Computed values

Cs2LiVS4 (space group Fddd, orthorhombic) by r2SCAN -> volume per atom 31 Å3/atom [experimental value: volume = 29.98 Å³/atom (diffraction)]
Na3VS4 (sodium tetrathiovanadate) (space group I-43m, cubic) by PBE -> density ρ 2.31 g cm⁻³, formation energy ΔE_cp relative to the most competing phases 37 meV atom⁻¹, energy of cohesion 3.64 eV atom⁻¹
Na2YbCdSb2 (space group Pmc2_1, orthorhombic) by r²SCAN+rVV10 -> density ρ 5.89 g cm⁻³, formation energy ΔE_cp relative to the most competing phases -14 meV atom⁻¹, energy of cohesion 2.62 eV atom⁻¹
LuMoO4(OH) (space group P-1, triclinic) by DD-r²SCANH with spin-orbit coupling -> bandgap difference (lowest direct − fundamental, DD-r2SCANH) 0.10 eV
In3Hf4Ta3O20 (space group P2_1, monoclinic) by r²SCANh -> magnetic moment per atom 0.0 μ_B/atom
tetragonal silver indium selenide by HSE06 -> calculated band-gap energy 0.9 eV [experimental value: band gap = 1.2 eV (powder, optical band gap)]
CuAl2-type iron digermanide, compare: elements by RPBE -> volume calculated with the RPBE functional 14.80 Å3/atom, RPBE formation energy -0.024 eV atom⁻¹, largest atomic magnetic moment calculated with the RPBE functional 1.66 μ_B
KScO2 (space group Pna21) by r2SCAN -> volume per atom 18 Å3/atom
V2OF2 (space group C2/c, monoclinic) by r²SCAN+U+rVV10 -> highest magnetic moment on any atom 2.13 μ_B, magnetization 0.00 T, energy gain of the FM state over the most stable alternative spin configuration -124 meV per magnetic atom
TiAsSe (space group C2/m) by r²SCAN+rVV10 -> magnetic moment per atom 0.0 μ_B/atom
EuAcO2Se (space group P3m1, trigonal) by r2SCAN -> density ρ 7.76 g cm⁻³, energy of cohesion 5.80 eV atom⁻¹, density of states at the Fermi energy 0.63 per eV per atom
Fe2O2BrF (space group P2_1/m, monoclinic) by r²SCAN+rVV10 -> calculated minimum direct energy gap 1.51 eV
NiMnTeO6 (space group P4_2nm, tetragonal) by r²SCAN+U -> formation enthalpy -1.4 eV atom⁻¹
LuPdTl (space group P-62m, hexagonal) by PBE -> density ρ 12.32 g cm⁻³, formation energy ΔE_cp relative to the most competing phases 37 meV atom⁻¹, energy of cohesion 3.89 eV atom⁻¹, density of states at the Fermi energy 0.79 per eV per atom
LuRhO3 perovskite by r2SCAN -> density ρ 9.79 g cm⁻³, formation energy ΔE_cp relative to the most competing phases -32 meV atom⁻¹, energy of cohesion 6.07 eV atom⁻¹
Be2AsI (space group C2/m, monoclinic) by r²SCAN+rVV10 -> magnetic moment per atom 0.0 μ_B/atom
K2NiPdF6 (space group P4/m) by r²SCAN+U -> density ρ 4.20 g cm⁻³, formation energy ΔE_cp relative to the most competing phases 12 meV atom⁻¹
LaRh2As2 (space group P4/nmm, tetragonal) by r2SCAN -> density ρ 8.81 g cm⁻³, energy of cohesion 5.18 eV atom⁻¹, density of states at the Fermi energy 0.52 per eV per atom
ordered CuBr0.5Cl0.5 (space group P-4m2, tetragonal) by HSE06 -> calculated minimum direct energy gap 2.32 eV
ordered LiCd0.5Zn0.5P (space group R3m, rhombohedral) by HSE06 -> magnetic moment per atom 0.0 μ_B/atom
Mg (magnesium) (space group Pm-3n, cubic) by r2SCAN -> volume per atom 23 Å3/atom [experimental value: Mg (P63/mmc): volume = 23.79 Å³/atom (diffraction)]
RbSnF3 (space group P6_3mc, hexagonal) by PBEsol -> formation enthalpy -2.4 eV atom⁻¹
Li2NiIO6 (space group P1, triclinic) by r²SCAN+U (remark: the magnetic order is undecided) -> highest magnetic moment on any atom 0.99 μ_B, magnetization 0.11 T, energy gain of the FM state over the most stable alternative spin configuration 0.0 meV per magnetic atom
MnIrPtZn (space group P4mm, tetragonal) by r2SCAN -> highest magnetic moment on any atom 3.83 μ_B, magnetization 0.00 T, magnitude of the spin polarization at the Fermi level 0.0 %, energy gain of the FM state over the most stable alternative spin configuration -194.1 meV per magnetic atom